{"formula": "monoclinic BaSc2O4", "sg": "C2/c", "xc": "G0W0 from r2SCAN, before the exciton", "calculated G₀W₀ quasiparticle gap (excitonic effects neglected) [eV]": 6.43}
{"formula": "monoclinic PbI2", "sg": "C2", "xc": "GGA-PBE", "ΔEf [eV/atom]": -0.6, "experiment": "PbI2 (P-3m1): formation enthalpy = -175.48 kJ/mol (298 K)"}
{"formula": "rhombohedral PbMg(TeO3)2", "sg": "R-3", "xc": "r2SCAN meta-GGA", "mass density [g/cc]": 6.22, "energy above the convex hull of competing phases [meV per atom]": 249, "cohesive energy per atom [eV/atom]": 3.93}
{"formula": "rocksalt LaSb", "case": "(1 0 0) surface", "xc": "r2SCAN meta-GGA", "electron work function [eV]": 3.9}
{"formula": "monoclinic ordered Cs0.5Rb0.25K0.25O", "sg": "C2", "xc": "r2SCAN meta-GGA", "mass density [g/cc]": 4.01, "energy above the convex hull of competing phases [meV per atom]": 24, "cohesive energy per atom [eV/atom]": 2.92}
{"formula": "hematite (Fe2O3)", "xc": "r2SCAN+U+rVV10", "ΔEf [eV/atom]": -1.7, "experiment": "formation enthalpy = -196.5 kcal/mol (hematite, 298 K)"}
{"formula": "monoclinic Ca2NiF7", "sg": "C2/m", "xc": "r2SCAN+U", "mass density [g/cc]": 3.29}
{"formula": "monoclinic Nd3Re2B10", "sg": "P2/m", "xc": "GGA-PBE", "cell volume per atom [A^3/atom]": 12}
{"formula": "LiPN2", "sg": "I-42d", "xc": "GGA-PBE", "bulk modulus [GPa]": 135}
{"formula": "PbBiTh4N4", "sg": "P4/mmm", "xc": "r2SCAN+rVV10", "cell volume per atom [A^3/atom]": 23}
{"formula": "orthorhombic Cs3AgSn4", "sg": "Imm2", "xc": "r2SCAN meta-GGA", "net magnetization [Bohr magnetons per atom]": 0.0}
{"formula": "Tm2S3", "sg": "R-3", "xc": "r2SCAN meta-GGA", "cell volume per atom [A^3/atom]": 25, "experiment": "Tm2S3 (R-3c): volume = 24.11 Å³/atom (diffraction)"}